Simulation summary

Crystal, Space group, Case, lab value, Theory, Remark, Ionization energy [eV]
Sb2Se3, Pnma, "two-dimensional structure, 1-layer", "Sb2Se3 (orthorhombic, Pbnm setting, Pnma): ionisation energy 5.13 eV ((100) face, XPS valence band edge and secondary electron cut-off)", r2SCAN+D3(BJ), -, 5.34
GeSc2SeTe3, Imm2, "(010) surface, 8.8 Å film", -, rVV10, -, 4.73
rutile MnF2 (001), P42/mnm, 9.9 Å thick layer, -, GGA-PBEsol, not the ground state, 4.29
M'-type YTaO4 (010), -, 5.5 Å thick layer, -, r2SCAN+D3(BJ), -, 7.97
Ga2S3, R-3, "(11-20) surface, 9.3 Å film", -, GGA-PBEsol, "doubtful: the cells may differ in a second way, such as a distortion that only some of them made, so their differences needn't come from the stated change", 6.05
Na2PtO2 (010), Immm, 4.6 Å thick layer, -, HSE06@PBE, "doubtful: the step to a band edge, which was taken from another method's bands, may not hold here", 3.80
Tl2Ti2AsPSe10, Cm, "two-dimensional structure, 2 layers thick", -, r2SCAN+rVV10, -, 5.90
cuprite (Cu2O), -, "(111) face, 7.5 Å thick layer", "ionisation energy 5.62 eV (cuprite, simple cubic, (111) face, 300 K, photoemission with 6 eV laser light)", LDA, -, 5.26
MgC2 (001), I4/mmm, 11.2 Å thick layer, -, SCAN, -, 7.08
SnPbSTe, R3m, "(11-20) surface, 11.0 Å film", -, HSEsol, -, 4.84
hexagonal Na3Bi (0001), P63/mmc, 9.6 Å thick layer, -, LDA, -, 3.03
GeSe2 (110), I-42d, 6.4 Å thick layer, -, LDA, -, 5.92
orthorhombic BaCl2 (001), Pnma, 14.0 Å thick layer, -, GGA-PBEsol, -, 6.64
BiCuSeO (100), P4/nmm, 9.7 Å thick layer, -, HSE06, -, 4.72
TiO2 (001), Pnma, 18.0 Å thick layer, "TiO2 (P42/mnm): ionisation energy 7.36 eV (single crystal, (001) face, photoelectron spectroscopy)", TPSS, -, 6.59
Sn4C3Ge, P3m1, "(11-20) surface, 3.8 Å film", -, GGA-PBE, -, 4.76